First-principles data

full-Heusler InHfPd₂ by HSE06 => net magnetic moment 0.07 μB per atom
D022 tantalum trialuminide by HSE06 => lattice constant a 3.829 Å [experiment: a = 3.842, c = 8.553 Å (D022)]
rock-salt vanadium nitride (#225) by LAK => lattice constant a 4.200 Å [experiment: a = 4.129 Å (fcc)]
PdSn2 (I41/acd) by rev-vdW-DF2 => formation energy -0.39 eV per atom [experiment: formation enthalpy = -150 kJ/mol (at 300 K, by direct drop calorimetry)]